DFT results

Formula & Symmetry & System & Functional & Remark & Net moment [μB/atom] & experiment \\
\hline
triclinic Zr$_2$VTaSe$_8$ & P-1, no. 2 & - & DFT-r2SCAN & - & 0.17 & - \\
Pt3Ni2Al & Cmmm & - & DFT-HSE06 & - & 0.46 & - \\
Mn2GeBr6 & P-31m & - & PBEsol+SOC & - & 1.11 & - \\
monoclinic NiAgI$_4$ & C2, no. 5 & - & HLE16 & - & 0.00 & - \\
MnRuPt6 & Fm-3m & - & DFT-PBEsol & - & 0.00 & - \\
trigonal Al$_2$Fe$_3$Si & P-3m1, no. 164 & biaxially strained by +1% in the (0001) plane & r2SCAN+SOC & - & 0.18 & - \\
tetragonal UAsTe & P4/nmm, no. 129 & - & WC & - & 0.74 & UAsTe (I4/mmm): saturation moment per atom = 0.43 μB (magnetization) \\
rhombohedral Co$_3$RuNbTa & R3m, no. 160 & - & TPSS & - & 0.47 & - \\
cubic AlFeLa$_2$Se$_6$ & Fm-3m, no. 225 & - & r2SCAN+rVV10 & - & 0.42 & - \\
rhombohedral TiBiF$_6$ & R-3, no. 148 & +0.75% [0001] uniaxial strain & DFT-r2SCAN & - & 0.12 & - \\
orthorhombic CoAg$_2$GeSe$_4$ & Pmn2$_1$, no. 31 & +−+− spin arrangement & DFT-r2SCAN & - & 0.00 & - \\
ZnFe2CrO6 & R3 & - & DFT-HSE06 & - & 0.40 & - \\
hexagonal vanadium monoselenide (VSe) & P6$_3$/mmc, no. 194 & biaxially strained by +2% in the (0001) plane & DFT-r2SCAN & not the ground state & 1.49 & - \\
cubic PbFeBa$_2$O$_6$ & Fm-3m, no. 225 & - & DFT-r2SCAN & not the ground state & 0.40 & - \\
rhombohedral TiFe$_3$Bi$_3$PbO$_{12}$ & R3, no. 146 & - & DFT-HSE06 & - & 0.75 & - \\
cubic Ga$_3$MnSr & Pm-3m, no. 221 & - & DFT-r2SCAN & - & 0.00 & - \\
hexagonal AlCr$_2$Zr$_2$C$_3$ & P6$_3$/mmc, no. 194 & - & DFT-PBEsol & - & 0.40 & - \\
PtNi5 & P-62m & - & MS-B86bl & - & 0.66 & - \\
orthorhombic InNi$_5$ & Cmmm, no. 65 & ferromagnetic & r2SCAN-L & - & 0.29 & - \\
cubic V$_2$Si$_2$O$_7$ & Fd-3m, no. 227 & - & rSCAN & - & 0.36 & - \\
monoclinic Cr$_2$SrO$_5$ & P2$_1$/m, no. 11 & - & DFT-HSE06 & - & 0.00 & - \\
rhombohedral MnAg$_2$SeO$_6$ & R3, no. 146 & - & PBE0-1/3 & - & 0.30 & - \\
monoclinic CrMnF$_5$ & C2/c, no. 15 & - & DFT-PBEsol & - & 1.14 & - \\
monoclinic Cu$_2$Pd$_8$Fe & C2/m, no. 12 & biaxially strained by -1% in the (001) plane & DFT-r2SCAN & - & 0.50 & - \\
monoclinic Mn$_2$NbS$_6$ & C2/m, no. 12 & - & r2SCAN+rVV10 & - & 0.58 & - \\
rhombohedral MoKBr$_6$ & R-3m, no. 166 & at the lattice parameters of RbMoBr$_6$ & DFT-HSE06 & - & 0.12 & - \\
L10 iron platinum & - & under 8 GPa pressure & DFT-r2SCAN & - & 1.78 & FePt (P4/mmm) at ambient pressure: net moment = 1.7 μB/atom \\
cubic ZnNi$_7$ & Fm-3m, no. 225 & - & PBEsol+SOC & doubtful & 0.38 & - \\
tetragonal In$_3$Ag$_{12}$Fe & P4/mmm, no. 123 & - & DFT-HSE06 & - & 0.19 & - \\
rhombohedral Ni$_2$AuIO$_6$ & R3, no. 146 & at the lattice parameters of AgNi$_2$IO$_6$ & DFT-PBEsol & doubtful: the cells may be in different spin or electronic states, so their differences needn't come from the stated change & 0.19 & - \\
triclinic Ag$_6$Au$_2$Mn & P-1, no. 2 & -1% [100] uniaxial strain & HISS & - & 0.52 & - \\
K2VCl3F & Immm & spins ferromagnetic & DFT-r2SCAN & - & 0.43 & - \\